First-principles data

ScTiN2 [R-3m] / linear response in r2SCAN / λep (r2SCAN) 0.45
Y3AlO6 [Cmc21] / derived from AMSET without the carriers' screening of phonons (r2SCAN's bands fitted to HSE06's, with spin-orbit coupling), and from the phonons' Boltzmann equation (r2SCAN) / maximum n-type thermoelectric figure of merit at 900 K (κL scaled from 300 K) 0.0549
defect chalcopyrite CoGa2S4 / r2SCAN+rVV10 / formation energy -0.7 eV per atom
MoN2 [P-6m2] / r²SCAN / electronic dielectric permittivity εel (r2SCAN meta-GGA) 14.88
NaInSe2 [I-42d] / r²SCAN / average volume per atom 30 Å³ per atom; vs measured: NaInSe2 (R-3m): volume 23.79 Å³/atom (diffraction)
Ba2Sn3O8 [P21/m] / r2SCAN0 / calculated smallest direct band-gap energy Eg,dir 4.80 eV / D_calc 5.41 g/cm³ / ΔE vs. competing phases 204 meV per atom
tetragonal SrMoO4 / r2SCAN+rVV10 / electron density-of-states effective mass 3.04 m_0 / DOS effective mass md* for holes 6.44 m_0 / minimum interband spacing to the next-higher band over near-edge electron states 0.09 eV / smallest principal value of the conduction-band effective mass tensor 2.24 m_0 / maximum directional electron effective mass 6.70 m_0 / splitting between the spin-up and spin-down conduction band minima 0.00 eV
Cs2Te5 (130) [Cmcm] / r²SCAN / surface formation energy 0.1 J m-2